Computed values

* Al4Rh2O9 [P-3c1], temperature: 300, grain: 200: r2SCAN lattice thermal conductivity along c at 300 K by the Boltzmann equation in r2SCAN 24.53 W/(m K)
* RbMo2O4 [P1], temperature: 300: r2SCAN lattice thermal conductivity along c at 300 K by the Boltzmann equation in r2SCAN 2.44 W/(m K)
* Sn6Cu6Pb3Sr3Ba6Sb2S32 [R3, #146], temperature: 300: r2SCAN lattice thermal conductivity along c at 300 K by the Boltzmann equation in r2SCAN 0.45 W/(m K)
* RhThSb [F-43m, #216], temperature: 300: r2SCAN lattice thermal conductivity along c at 300 K by the Boltzmann equation in r2SCAN 3.80 W/(m K)
* GaBe2CuTe4 [I-42m, #121], temperature: 300: r2SCAN lattice thermal conductivity along c at 300 K by the Boltzmann equation in r2SCAN 16.98 W/(m K), rise in the lattice thermal conductivity in r2SCAN at 300 K with one isotope of each element 5.8 %
* B3 zinc monoxide, temperature: 300: r2SCAN lattice thermal conductivity along c at 300 K by the Boltzmann equation in r2SCAN 53.03 W/(m K) [experiment: ZnO (P63mc): thermal conductivity 54 W/(m K) (single crystal, along c, 300 K)]
* CsRb4SnP3 [P21/c], temperature: 300: r2SCAN+rVV10 lattice thermal conductivity along c at 300 K by the Boltzmann equation in r2SCAN 0.30 W/(m K)
* ordered In0.75Al1.25O3 [Ia-3d, #230], temperature: 300: r2SCAN lattice thermal conductivity along c at 300 K by the Boltzmann equation in r2SCAN 3.38 W/(m K)
* CaSnO3 [Cmcm], temperature: 300: r2SCAN lattice thermal conductivity along c at 300 K by the Boltzmann equation in r2SCAN 11.38 W/(m K), ratio of the lattice thermal conductivity to the linear expansion at 300 K in r2SCAN 1.40 MW/m [experiment: CaSnO3 (Pnma): thermal conductivity 0.0333 W/(cm K), or 3.33 W/(m K) (ceramic, 338.6 K, sample density 5.08 g/cm3, water absorption 0.57%, longitudinal heat flow)]
* c-boron nitride, temperature: 300: r2SCAN lattice thermal conductivity along c at 300 K by the Boltzmann equation in r2SCAN 849.76 W/(m K) [experiment: thermal conductivity 6 W/(cm K) (cubic, 300 K)]
* AlSi3C3N [P3m1], temperature: 300, grain: 20: r2SCAN lattice thermal conductivity along c at 300 K by the Boltzmann equation in r2SCAN 226.19 W/(m K)
* GeSi3C4 [I-42m], temperature: 300: r2SCAN lattice thermal conductivity along c at 300 K by the Boltzmann equation in r2SCAN 178.58 W/(m K)
* SnK5P3 [P21/c, #14], temperature: 300: r2SCAN+rVV10 lattice thermal conductivity along c at 300 K by the Boltzmann equation in r2SCAN 0.73 W/(m K)
* Bi2MgCs4 [R-3m, #166], temperature: 300: r2SCAN lattice thermal conductivity along c at 300 K by the Boltzmann equation in r2SCAN 0.33 W/(m K)
* Ba8AgP5 [I-4], temperature: 300: r2SCAN+rVV10 lattice thermal conductivity along c at 300 K by the Boltzmann equation in r2SCAN 1.15 W/(m K)
* Cd2YNaS4 [P-3m1, #164], temperature: 300: r2SCAN lattice thermal conductivity along c at 300 K by the Boltzmann equation in r2SCAN 1.95 W/(m K)
* SnZn2SiAs4 [I-42m, #121], temperature: 300: r2SCAN+rVV10 lattice thermal conductivity along c at 300 K by the Boltzmann equation in r2SCAN 15.37 W/(m K)
* β-ruthenium tetraphosphide, temperature: 300: r2SCAN lattice thermal conductivity along c at 300 K by the Boltzmann equation in r2SCAN 26.92 W/(m K)
* half-Heusler FeTaSb, temperature: 300: r2SCAN lattice thermal conductivity along c at 300 K by the Boltzmann equation in r2SCAN 31.02 W/(m K) [experiment: thermal conductivity 8.8 W/(m K) (polycrystal, 295 K, laser flash)]
* Se5S [P2/c, #13], temperature: 300: r2SCAN+rVV10 lattice thermal conductivity along c at 300 K by the Boltzmann equation in r2SCAN 0.40 W/(m K)
* ilmenite-type zinc tin trioxide [R-3, #148], temperature: 300: r2SCAN+rVV10 lattice thermal conductivity along c at 300 K by the Boltzmann equation in r2SCAN 6.90 W/(m K)
* Co3RhO6 [R3], temperature: 300, grain: 20: r2SCAN lattice thermal conductivity along c at 300 K by the Boltzmann equation in r2SCAN 62.50 W/(m K)
* SiB4O8 [C2, #5], temperature: 300: r2SCAN lattice thermal conductivity along c at 300 K by the Boltzmann equation in r2SCAN 44.50 W/(m K)
* GeSbSe [Pnna, #52], temperature: 300: r2SCAN+rVV10 lattice thermal conductivity along c at 300 K by the Boltzmann equation in r2SCAN 0.56 W/(m K)
* ScYB2N4 [R-3m, #166], temperature: 300: r2SCAN lattice thermal conductivity along c at 300 K by the Boltzmann equation in r2SCAN 25.44 W/(m K)
* AlGaGe4As2 [R3m, #160], temperature: 300: r2SCAN+rVV10 lattice thermal conductivity along c at 300 K by the Boltzmann equation in r2SCAN 27.40 W/(m K)
* magnesium ditantalate [P42/mnm, #136], temperature: 300, grain: 20: r2SCAN lattice thermal conductivity along c at 300 K by the Boltzmann equation in r2SCAN 5.63 W/(m K)
* ZnCdTeS [R3m, #160], temperature: 300: r2SCAN lattice thermal conductivity along c at 300 K by the Boltzmann equation in r2SCAN 8.31 W/(m K)
* Sn3ZrO8 [Pmmm, #47], temperature: 300: r2SCAN lattice thermal conductivity along c at 300 K by the Boltzmann equation in r2SCAN 42.06 W/(m K)
* ZnCdHg2Se4 [I-42m, #121], temperature: 300: r2SCAN+rVV10 lattice thermal conductivity along c at 300 K by the Boltzmann equation in r2SCAN 0.48 W/(m K)
* Zn2TlK3Si2Te8 [P222, #16], temperature: 300: r2SCAN lattice thermal conductivity along c at 300 K by the Boltzmann equation in r2SCAN 0.78 W/(m K)
* Be2GeSiN4 [I-4], temperature: 300: r2SCAN lattice thermal conductivity along c at 300 K by the Boltzmann equation in r2SCAN 109.46 W/(m K)